First-principles data

Within r²SCAN, YPtCu (#62) is found to have a volume per atom of 18.6 Å³ per atom.
Within r²SCAN+rVV10, LiBiCl₄ (#65) is found to have a volume per atom of 25.8 Å³ per atom.
Within r²SCAN, a (022̄1)-oriented surface of V₃Ru₄Si (#166) is found to have a WF of 4.24 eV.
A (131)-oriented surface of SrZnSn₂ (#63) was studied in r²SCAN, where its WF equals 3.76 eV.
CaSi₇N₁₀ (#7) was studied in G0W0 with the Bethe-Salpeter equation (from r²SCAN), where its lowest direct exciton energy (G0W0+BSE) equals 5.42 eV and its calculated exciton binding energy included in the optical gap equals 0.49 eV.
InTe5 (Cm) was studied in r²SCAN+rVV10, where its mass per unit volume equals 6.65 g/cc, its decomposition energy (negative if stable) equals 97 meV atom⁻¹, its cohesive energy (E_coh) equals 2.59 eV atom⁻¹ and its electronic density of states at the Fermi level N(EF) equals 0.63 per eV per atom.
The (010) surface of LiSi3P3 (Pmc21) was studied in r²SCAN, where its IP equals 5.09 eV.
Within r²SCAN, Ca₃Bi₂Te₆ (#166) is found to have a clamped-ion permittivity ε∞ computed with the r2SCAN functional of 10.29.
Within r²SCAN, the (100) surface of Na2BSO4F3 (P-1) is found to have an IP of 7.26 eV.
Mg₄VO₅ (#12) (double counting: following, bands: pbesol, kelvin: 600) was studied in PBEsol+DMFT at 600 K, where its magnetic-ion character at the poorer band edge in DMFT, set to 0 if gapless or if a wide band determines the gap equals 79 %.
A (401̄)-oriented surface of SeI₃ (#12) was studied in r²SCAN+rVV10, where its E_surf equals 0.19 J/m².
Within r²SCAN, La₁₆Ni₈O₃₃ (#82) is found to have a calculated band gap of 0.00 eV.
Within r²SCAN, Ti₂InC MAX phase is found to have a bulk modulus of 138 GPa. In experiments on it, the bulk modulus is 148 GPa (211 MAX phase, hexagonal, powder, 300 K, high-pressure synchrotron XRD in DAC).
Within HSE, Mg7SiN6 (Ibam) is found to have a calculated band gap of 2.80 eV.
layered perovskite Ca₂Nb₂O₇ (#4) was studied in an optimally tuned hybrid (PBE-based, with a spin-orbit correction), where its calculated band gap indirectness (E_dir − Eg) from the optimally tuned hybrid equals 0.00 eV.
A (100)-oriented surface of ZnAl₂Se₂S₂ (#5) was studied in r²SCAN+rVV10, where its IP equals 6.26 eV.
H-phase Ti₂CS was studied in r²SCAN, where its volume per atom equals 12.5 Å³ per atom. As measured, it has a volume of 12.49 Å³/atom (diffraction).
Within r²SCAN, w-AlN is found to have a relative total energy ΔE of the NaCl-type polymorph of 168 meV atom⁻¹.
Within r²SCAN+rVV10, a (112̄0)-oriented surface of CdGa₄As₄S (#160) is found to have an E_surf of 0.78 J/m².
SiTeS (#2) was studied in r²SCAN+rVV10, where its E_f equals -0.38 eV atom⁻¹.
Within r²SCAN, BaSiN2 (Cmce) is found to have a mass per unit volume of 5.27 g/cc, a decomposition energy (negative if stable) of -133 meV atom⁻¹ and a cohesive energy (E_coh) of 5.44 eV atom⁻¹.
Sc₅Al (#65) was studied in r²SCAN, where its volume per atom equals 23.0 Å³ per atom.
Within r²SCAN+rVV10, a (302)-oriented surface of P₂O₃F₄ (#54) is found to have an E_surf of 0.18 J/m².
Within HSE, Cu₂B₂Se₃S (#5) is found to have a magnetization M of 0.00 Bohr magnetons per atom.